DFT-PBEsol predicts that MgSe (space group #136) (biaxial ε∥ = +0.8%, (100) plane) has a static k value of 7.
DFT (LDA) predicts that RbLiO2 (space group P63/mmc) has a static k value of 8.
DFT-r2SCAN predicts that Cs₄P₂Zn (space group #166) (biaxial ε∥ = -1.6%, (0001) plane) has a static k value of 9.
DFT-PBEsol gives RbKAgAs (space group P21/m) (remark: doubtful) a static k value of 12.
DFT-r2SCAN predicts that K₂Li₂SeTe (space group #99) ([110] axis strained uniaxially by +2.4%) has a static k value of 9.
DFT-r2SCAN gives InKS (space group #11) a static k value of 13.
DFT-r2SCAN gives BaBiFMg (space group #129) (biaxial ε∥ = +2%, (001) plane) a static k value of 17.
DFT-PBEsol predicts that CaRaSeTe (space group #160) has a static k value of 13.
DFT-r2SCAN predicts that Rb4AuCl3 (space group Cmmm) has a static k value of 5.
r2SCAN+D3(BJ) predicts that O₆P₂Ra (space group #162) has a static k value of 10.
DFT-PBEsol predicts that Hf₂O₈TiZr (space group #35) (biaxial ε∥ = -1.2%, (001) plane) has a static k value of 59.
DFT-r2SCAN predicts that Ba₆SSeTe₄ (space group #12) has a static k value of 12.
DFT-r2SCAN predicts that KLi₂RbSe₂ (space group #99) has a static k value of 8.
DFT-r2SCAN predicts that MgHfSiO5 (space group Cc) (at 8 GPa) has a static k value of 10.
DFT-PBEsol gives LaMo₂N₆Y (space group #38) ((010) in-plane biaxial strain of -2.25%, no out-of-plane cell relaxation) (remark: doubtful) a static k value of 25.
DFT-r2SCAN gives S₂Sn (space group #227) (strained +5.4% in shear between [001] and [110]) a static k value of 13. In experiments on unstrained S2Sn (P-3m1), the static permittivity is 6.2 (along c).
r2SCAN+D3(BJ)-ATM predicts that BaSr3SSe3 (space group Pmmm) has a static k value of 11.
DFT-PBEsol predicts that NaO (space group #194) has a static k value of 7.
DFT-r2SCAN predicts that PdRb₂S₂ (space group #71) has a static k value of 8.
DFT-PBEsol gives Ca₄ClHN₂ (space group #166) a static k value of 15.
DFT-PBEsol gives Cd₂PbSe₃SrTe (space group #6) a static k value of 15.
DFT-PBEsol gives CsCaSbCl6 (space group P312) a static k value of 8.
DFT-r2SCAN gives monoclinic Ga₂Se₃ a static k value of 10.
DFT-PBEsol predicts that CsF₃Li₂ (space group #139) has a static k value of 12.
DFT-PBEsol predicts that I₆InNa₂Sc (space group #146) has a static k value of 12.
r2SCAN+D3(BJ) gives BaBiIO₂ (space group #107) a static k value of 24.
DFT-PBEsol predicts that AlCaGaS₄ (space group #125) has a static k value of 11.
DFT-PBEsol predicts that Cd2MgSTe2 (space group Cm) (remark: doubtful) has a static k value of 10.
DFT-PBEsol predicts that Br₅Li₃Tl₂ (space group #12) (biaxial ε∥ = +1%, (001) plane) has a static k value of 16.
DFT-r2SCAN predicts that CsKLi₂Te₂ (space group #99) has a static k value of 8.
DFT-r2SCAN gives Ba₂IO₆Tl (space group #148) a static k value of 18.
DFT-PBEsol predicts that InNaS₂ (space group #122) has a static k value of 8.